Computed values

We ran DFT-PBEsol on CuAu-I-type PtMn(110) (10.1 Å thick film) (remark: not the ground state) and found that its surface energy is 2.08 J/m².
When ordered W₀.₆Mo₀.₄ (#12) is calculated with PET-OMat-S (machine-learned potential), the formation energy is -0.01 eV per atom.
When a neutral V_Nb center in niobium tungsten molybdenum silicide (NbWMoSi₆) (#107) (calculated in a cell of 36 atoms) is calculated with DFT-PBE, the electronic DOS in a window of about ±0.4 eV centered on the Fermi energy is 0.281 states/eV per atom.
We ran PBE+D3(BJ) on a sheet of ZrNBr (R-3m) (2 layers) and found that its EA is 4.61 eV.
When the Th-Rh-Al compound ThRhAl (#189) is calculated with r2SCAN+SOC, the electronic DOS in a window of about ±0.4 eV centered on the Fermi energy is 0.604 states/eV per atom.
We ran optB88-vdW on CsNiCl3 (P63/mmc) and found that its magnetic moment per atom is 0.39 Bohr magnetons per atom.
We ran DFT-r2SCAN on a neutral V_As center (next to 1 Ga and 3 In) in ordered In₀.₆Ga₀.₄P₀.₆As₀.₄ (#8) (30-atom supercell, elemental reference states) and found that its E_f is 2.44 eV.
When ordered Mg₀.₂₅Cd₀.₅Zn₀.₂₅Te₀.₂₅Se₀.₇₅ (#1) is calculated with MACE-MPA-0 (machine-learned potential), the modulus of rigidity (Hill average) is 16.24 GPa, the isotropic Young's modulus in the Voigt–Reuss–Hill (VRH) scheme is 43.19 GPa, the frequency of the highest optical mode at Γ in the computed cell is 254.4 cm^-1, the enthalpy of mixing ΔH_mix from the I-4 end members MgCd₂ZnTe₄ and MgCd₂ZnSe₄ is 11.07 meV/atom, the isotropic Poisson ratio (VRH) is 0.330 and the polycrystalline longitudinal sound velocity is 3.639 km s⁻¹.
We ran DFT-r2SCAN on ordered Zr₁.₅Ti₀.₅N(010) (#38) (7.7 Å thick film) and found that its surface energy is 2.30 J/m².
We ran HSE06@PBE on a neutral V_W center in a sheet of tungsten disulphide (calculated in a cell of 36 atoms) and found that its computed E_LUMO − E_HOMO is 0.978 eV.
When ordered Cd₀.₂₅Mg₀.₇₅Se₀.₂₅Te₀.₅S₀.₂₅ (#25) is calculated with DFT-PBEsol, the directional harmonic mean hole mass ⟨1/mh*⟩⁻¹ is 0.610 mₑ, the modulus of rigidity (Hill average) is 13.79 GPa, the isotropic Young's modulus in the Voigt–Reuss–Hill (VRH) scheme is 37.48 GPa, the frequency of the highest optical mode at Γ in the computed cell is 309.5 cm^-1, the enthalpy of mixing ΔH_mix from the Pmm2 end members CdMg₃SeTe₃ and CdMg₃SeS₃ is 10.28 meV/atom and the isotropic Poisson ratio (VRH) is 0.359.
When MgSiO3 (C2/m) is calculated with mBJ, the computed VBM–CBM gap is 6.60 eV. As measured, MgSiO3 (enstatite, Pbca) has a band gap of 8.8 eV (300 K, normal-incidence specular reflectance).
When a neutral V_O center (site 3 of 3) in ordered Ge₀.₇₅Si₀.₂₅O₂ (#12) (36-atom supercell, elemental reference states) is calculated with DFT (LDA) (remark: doubtful: it includes the strain energy of another functional's geometry), the E_f is 4.90 eV.
We ran DFT-PBE on the (11-20) surface of geikielite (magnesium metatitanate) (7.6 Å thick film) and found that its mean nearest-neighbour (NN) spacing is 1.888 angstrom, its film thickness (nucleus to nucleus) is 6.975 angstrom and its min. internuclear distance is 1.749 angstrom.
When ordered Mg₀.₅Zn₀.₅O(010) (#26) (11.2 Å thick film) is calculated with optB86b-vdW (remark: doubtful: it includes the strain energy of another functional's geometry), the surface energy is 1.50 J/m².
We ran PET-OMat-S (machine-learned potential) on the Zr-Au-Sn compound Zr₅AuSn₃ (#193) and found that its elastic stiffness c44 is 50.88 GPa, its frequency of the highest optical mode at Γ in the computed cell is 222.2 cm^-1, its isotropic Poisson ratio (VRH) is 0.271, its polycrystalline longitudinal sound velocity is 4.672 km s⁻¹, its polycrystalline shear wave velocity is 2.619 km s⁻¹ and its Debye temperature from elastic wave velocities is 309.6 K.
We ran DFT (LDA) on ordered Al₀.₂₅In₀.₅Ga₀.₂₅N (#8) (remark: doubtful: it includes the strain energy of another functional's geometry) and found that its formation energy is -0.81 eV per atom.
We ran DFT-PBE on the (001) surface of Ni-Al compound NiAl₂ (#71) (16.0 Å thick film) and found that its surface energy is 1.57 J/m².
When an atomically thin sheet of Bi₃SbSe₆ is calculated with HSE06@PBE (remark: doubtful), the EA is 4.80 eV.
We ran SevenNet-l3i5+D3(BJ) (machine-learned potential) on zinc hafnium tin oxide (Zn₂HfSnO₆) (#8) and found that its modulus of rigidity (Hill average) is 44.91 GPa, its isotropic Young's modulus in the Voigt–Reuss–Hill (VRH) scheme is 119.8 GPa, its frequency of the highest optical mode at Γ in the computed cell is 689.4 cm^-1, its enthalpy of mixing ΔH_mix from the C2/m end members ZnSnO₃ and ZnHfO₃ is 3.356 meV/atom, its isotropic Poisson ratio (VRH) is 0.334 and its polycrystalline longitudinal sound velocity is 5.076 km s⁻¹.
We ran DFT-PBE on the (010) surface of Co-Ag-Sn compound CoAgSn₂ (#31) (13.8 Å thick film) and found that its surface energy is 0.57 J/m².
We ran DFT-PBEsol on Ga substituting for Ge in MgGeN2 (P3m1) (1 in 9) and found that its a-axis lattice constant is 3.202 angstrom, its lattice constant c is 5.389 angstrom, its avg. dopant–NN distance is 1.846 angstrom and its ΔV_atom/V_atom is -0.040 %.
We ran HSE06@PBE on the (110) surface of zinc-blende SiGe (F-43m) (9.9 Å film, hydrogen-capped) and found that its computed lowest direct bandgap is 1.741 eV.
We ran DFT-PBEsol on dolomite CaMgC2O6 (R-3) and found that its formation energy is -2.25 eV per atom. In experiments on CaMgC2O6 (R-3), the formation enthalpy is -2326.3 kJ/mol (dolomite, 298 K).
When Mg2ZnSi3N6 (Cm) is calculated with PET-OMAD-S+D3(BJ) (machine-learned potential), the formation energy is -0.94 eV per atom.
When ordered AlP₀.₅As₀.₂₅Sb₀.₂₅ (#8) is calculated with DFT-PBE, the a-axis lattice constant is 13.47 angstrom, the unit-cell edge length b is 4.058 angstrom, the lattice constant c is 7.026 angstrom, the mass per unit volume is 3.217 g/cm3, the mean nearest-neighbour (NN) spacing is 2.436 angstrom and the β angle of the conventional unit cell is 100.0 °.
We ran PET-OMAD-S (machine-learned potential) on B₂NP(11-20) (#160) (7.3 Å thick film) and found that its surface energy is 0.81 J/m².
When a neutral Fe_Cu center (next to 2 Co, 6 Cu and 4 Fe) in Fe-Co-Cu compound Fe₂Co₃Cu₃ (#99) (32-atom supercell, elemental reference states) is calculated with PET-OMat-S (machine-learned potential), the E_f is 0.00 eV.
When calcium acetylide-I(110) (8.1 Å thick film) is calculated with HSE06@PBE, the EA is 2.90 eV.
When the (100) surface of Ru-Pt compound Ru₃Pt (#44) (6.8 Å thick film) is calculated with DFT-PBEsol, the electronic DOS in a window of about ±0.2 eV centered on the Fermi energy is 1.324 states/eV per atom.
We ran DFT-PBEsol on a sheet of 3R-MoS2 (R3m) (3 layers) (remark: doubtful) and found that its ionisation energy is 5.42 eV. When MoS2 (2H monolayer, P63/mmc) is measured, the ionisation energy is 6.02 eV (monolayer, UPS).
We ran rev-vdW-DF2 on Hf₃S₂Se₂Te₂ (#12) and found that its cell volume per atom is 26.9 Å³/atom.